DFT results

Q: What does PBE+D3 give for Sb2Te3 (space group R-3m) (external pressure of 1 GPa)?
A: The mean atomic volume is 31.9 Å^3/atom.
Experiment gives Sb2Te3 (R-3m) at ambient pressure a volume of 31.24 Å³/atom (diffraction).

Q: What does GGA-PBE give for Sc4GaN5 (space group C2/m) (-1% biaxial strain in the (100) plane)?
A: The mean atomic volume is 11.1 Å^3/atom.